Simulation summary

Task: estimate the CAM-B3LYP result for Pb$_3$Hg$_5$S$_8$ in No. 156.
Answer: computed lowest direct bandgap 3.476 eV

Task: estimate the HSE12s result for CdMg$_5$Te$_6$ in No. 156.
Answer: computed lowest direct bandgap 2.594 eV

Q: What does hybrid DFT (HSE06) give for Sc$_5$YGaN$_7$ in No. 160?
A: The computed lowest direct bandgap is 2.131 eV.

Experiment gives WSSe (alloy, P63/mmc) an optical gap of 1.77 eV (1 layer, micro-photoluminescence peak).
Task: estimate the GFN1-xTB (tight binding) result for WSSe in No. 187 (-1% isotropic strain within the (0001) plane) (remark: doubtful: it relaxed to a cell whose proportions differ from the given one's by over 8%).
Answer: computed lowest direct bandgap 1.415 eV